First-principles data

Mg4SSe3 (Pm-3m), at 9 GPa | DD-PBE0 | calculated lowest direct bandgap: 3.100 eV
ZrSiC2 (P63mc) | DFT (PBEsol) | calculated lowest direct bandgap: 0.637 eV
ordered HgS0.25Se0.75 (#160) | r2SCAN0+SOC (remark: doubtful: the k-mesh, or the interpolation on it, may be too coarse) | calculated lowest direct bandgap: 0.451 eV
BaAs2Sb (#12) | HSE06 hybrid DFT | calculated lowest direct bandgap: 1.193 eV
KIF2 (#194), biaxially strained by +3% in the (10-10) plane | HSE06 hybrid DFT | calculated lowest direct bandgap: 2.933 eV | strain-induced change in total energy: 4.173 meV atom⁻¹ | average of the two in-plane principal stresses (tension taken as positive): 0.808 GPa
wurtz-stannite Cu2CdSiS4, external pressure of 10 GPa | DD-r2SCANH | calculated lowest direct bandgap: 2.920 eV [lab value: Cu2CdSiS4 (orthorhombic, Pmn21) at ambient pressure: band gap 2.45 eV]
Ga2Al2P3Sb (R3m) | DFT (PBEsol) (remark: doubtful: the gap is so narrow that the bands may be crossed or inverted) | calculated lowest direct bandgap: 0.029 eV
radium strontium oxide (Ra3SrO4) (#65) | r2SCAN meta-GGA | calculated lowest direct bandgap: 2.192 eV
H3SBr (#160), -1.5% axial strain in the [1-100] direction | HSE06+D3 | calculated lowest direct bandgap: 5.768 eV | strain-induced change in total energy: 0.161 meV atom⁻¹ | applied uniaxial stress (σ > 0 for tension): -0.258 GPa
scandium gallium aluminum nitride (Sc2GaAlN4) (#12), external pressure of 2 GPa | DD-r2SCANH | calculated lowest direct bandgap: 2.876 eV
Cs6OS2 (#164) | HSE06 hybrid DFT | calculated lowest direct bandgap: 3.159 eV
GaAsO4 (gallium orthoarsenate) (#65) | ωB97X | calculated lowest direct bandgap: 7.942 eV
ordered BaSe0.8Te0.2 (#71) | HSE06 hybrid DFT | calculated lowest direct bandgap: 2.668 eV | hole conductivity effective mass (directional harmonic mean): 0.520 m₀ | Hill-averaged shear modulus G_H: 21.37 GPa | isotropic Young's modulus in the Voigt–Reuss–Hill (VRH) scheme: 53.52 GPa | Poisson's ratio ν_H in the Hill approximation: 0.252 | polycrystalline longitudinal sound velocity: 3.611 km/s
KZrAsO5 (C2/c) | DD-RSH-CAM | calculated lowest direct bandgap: 7.018 eV
GaAlN2 (R3m), at 2 GPa | HSE06 hybrid DFT | calculated lowest direct bandgap: 4.154 eV
sodium magnesium phosphide (NaMgP) (#166) | HSE06 hybrid DFT | calculated lowest direct bandgap: 2.416 eV
Na2CN2 (C2/m) | HISS+SOC | calculated lowest direct bandgap: 5.383 eV
barium molybdenum selenide (BaMoSe4) (#88) | mBJ | calculated lowest direct bandgap: 0.897 eV
CdI2-type hafnium diselenide | DFT-LDA (remark: doubtful: the gap is so narrow that the bands may be crossed or inverted) | calculated lowest direct bandgap: 1.171 eV [lab value: smallest direct gap 2.02 eV (1T, reflectivity)]
Ga2BSb3 (#44) | HSE06 hybrid DFT | calculated lowest direct bandgap: 0.844 eV
BeCdSi2P4 (#82) | M08-SO | calculated lowest direct bandgap: 3.996 eV
indium gallium aluminum nitride (InGaAl2N4) (#12), external pressure of 12 GPa | PBE0 | calculated lowest direct bandgap: 4.681 eV
ordered In0.25Ga0.75N (#25) | HSE06 hybrid DFT | calculated lowest direct bandgap: 2.045 eV [lab value: In0.25Ga0.75N (alloy, wurtzite, P63mc): band gap 2.71 eV (film, spectroscopic ellipsometry)]
ZrSe2 (zirconium diselenide) (#61) | vdW-DF-cx | calculated lowest direct bandgap: 0.640 eV [lab value: ZrSe2 (P-3m1): smallest direct gap 1.61 eV]